DFT results

compound, space group, system, functional, result, expt.
ordered Sn₀.₅Ge₀.₅S, Pmn2₁, -, HSE06, calculated band gap Eg 1.40 eV, -
Ti₅Ge₃, P6₃/mcm, under uniaxial strain of -1.5% in the [0001] direction, SevenNet-0 (machine-learned potential), average volume per atom 16.2 Å³/atom, unstrained Ti5Ge3 (P63/mcm): volume 16.06 Å³/atom (diffraction)